Computed values

With DFT-LDA, we obtain for Mo1 Pt1 Se4 (P3m1, no. 156) a formation energy of -0.32 eV per atom.
Calculations on Nb1 O4 V1 (P2₁/c, no. 14) with r2SCAN meta-GGA (remark: doubtful: it includes the strain energy of another functional's geometry) yield a formation energy of -2.80 eV per atom.
With PW91, we obtain for Bi1 Ga2 O6 Sc1 (R3, no. 146) (remark: doubtful: it includes the strain energy of another functional's geometry) a formation energy of -2.03 eV per atom.
Calculations on Cl3 Cs2 Ge1 I3 (R3m, no. 160) with SevenNet-l3i5+D3(BJ) (machine-learned potential) yield a formation energy of -1.35 eV per atom.
Calculations on Na2Te (Fm-3m) with DFT-LDA (remark: doubtful: it includes the strain energy of another functional's geometry) yield a formation energy of -0.91 eV per atom. When it is measured, the formation enthalpy is -1.207 eV/atom (298 K).
With PET-OMat-S (machine-learned potential), we obtain for Cu1 Ru1 (Pm-3m, no. 221) a formation energy of 0.44 eV per atom.
Calculations on Al1 Au1 O2 (R-3m, no. 166) with MACE-MPA-0 (machine-learned potential) yield a formation energy of -2.00 eV per atom.
Calculations on As1 La1 Li3 P1 (P3m1, no. 156) with DFT (PBE) yield a formation energy of -1.03 eV per atom.
Calculations on In4TeSe2S (R3m) with PET-MAD-S 1.6+D3(BJ) (machine-learned potential) yield a formation energy of -0.62 eV per atom.
With DFT (PBEsol), we obtain for V3Cr3Ga2 (Pmm2) (remark: doubtful: it includes the strain energy of another functional's geometry) a formation energy of -0.14 eV per atom.
With rVV10, we obtain for TaWMoP3 (Amm2) a formation energy of -0.55 eV per atom.
With PW91, we obtain for Ag2CuSn (Pmm2) a formation energy of 0.07 eV per atom.
Calculations on AgGaSeTe (P3m1) with PBE+D3(BJ) yield a formation energy of 0.01 eV per atom.
Calculations on GeSi2C2 (R3m) with DFT-LDA yield a formation energy of 0.64 eV per atom.
Calculations on W3ReS8 (P-6m2) with DFT (PBE) (remark: doubtful: it includes the strain energy of another functional's geometry) yield a formation energy of -0.67 eV per atom.
With DFT (PBEsol), we obtain for Hf1 La1 Na1 O6 Ti1 (F-43m, no. 216) a formation energy of -3.18 eV per atom.
Calculations on S1 Te1 W1 (P6₃mc, no. 186) with rev-vdW-DF2 (remark: doubtful: it includes the strain energy of another functional's geometry) yield a formation energy of -0.40 eV per atom.
With PBE+U, we obtain for Cr4 Cs2 O9 (P4₂/m, no. 84) a formation energy of -1.96 eV per atom.
Calculations on As1 B2 N1 (C2/m, no. 12) with rev-vdW-DF2 yield a formation energy of -0.12 eV per atom.
With r2SCAN meta-GGA, we obtain for TiSe2O6 (P21/c) (remark: doubtful: it includes the strain energy of another functional's geometry) a formation energy of -1.62 eV per atom.
Calculations on Au1 In2 Sb1 Sn2 (R3m, no. 160) with rev-vdW-DF2 yield a formation energy of -0.01 eV per atom.
With DFT (PBE), we obtain for Ge3SiO8 (C2/m) a formation energy of -1.85 eV per atom.
Calculations on S2 Se1 Zn3 (P3m1, no. 156) (P3m1 atomic arrangement with 33% mixed pairs) with PET-OMat-S (machine-learned potential) yield a formation energy of -0.77 eV per atom.
With DFT (PBE), we obtain for MgCdSn2O6 (R3) a formation energy of -1.75 eV per atom.
With revTPSS, we obtain for Mo1 O9 W2 (Cmmm, no. 65) (remark: doubtful: it includes the strain energy of another functional's geometry) a formation energy of -1.87 eV per atom.
With DFT (PBE), we obtain for GaBSb2 (R3m) a formation energy of 0.28 eV per atom.
Calculations on Mo2 Ta1 W5 (Pm, no. 6) with MACE-MPA-0 (machine-learned potential) yield a formation energy of -0.05 eV per atom.
With PBE+U, we obtain for Li3 O16 V6 (Pm, no. 6) a formation energy of -2.38 eV per atom.
With DFT-LDA, we obtain for Ge1 Si5 (I-4m2, no. 119) a formation energy of 0.01 eV per atom.
With DFT (PBE), we obtain for Au1 Br1 Cl1 Na1 (R3m, no. 160) a formation energy of -0.84 eV per atom.
With SevenNet-l3i5 (machine-learned potential), we obtain for β′-ZnAg (Pm-3m) a formation energy of -0.05 eV per atom. Experiment gives it a formation enthalpy of -13 kJ/mol.
With r2SCAN meta-GGA, we obtain for Ag2Br3 (R-3c) (remark: doubtful: it includes the strain energy of another functional's geometry) a formation energy of -0.48 eV per atom.